Computed values

Within PET-OMAD-S (machine-learned potential), hexagonal RuTiCN (P6_3mc) (P = 4 GPa) is found to have a mean atomic volume of 9.8 Å³ per atom.

Within PET-OMAD-S (machine-learned potential), AuCu3-type ScGa3 is found to have a mean atomic volume of 16.5 Å³ per atom. In the lab, it shows a volume of 17.17 Å³/atom (diffraction).

Within PET-MAD-S 1.6 (machine-learned potential), monoclinic TaHfPt2Te8 (P2/m) (remark: doubtful: it relaxed to a cell whose proportions differ from the given one's by over 8%) is found to have a Voigt–Reuss–Hill shear modulus of 11.16 GPa, a Hill-averaged Young's modulus of 29.83 GPa, a Poisson's ratio (Voigt–Reuss–Hill average) of 0.336, a polycrystalline P-wave velocity of 2.313 km s⁻¹, a transverse elastic wave velocity in the polycrystal of 1.150 km s⁻¹ and a θD from the mean sound velocity of 125.0 K.

Within r²SCAN, tetragonal Ba2SbTaO6 (P4/mmm) is found to have a D(E) averaged from about 0.2 eV below to about 0.2 eV above EF of 0.106 states/eV per atom.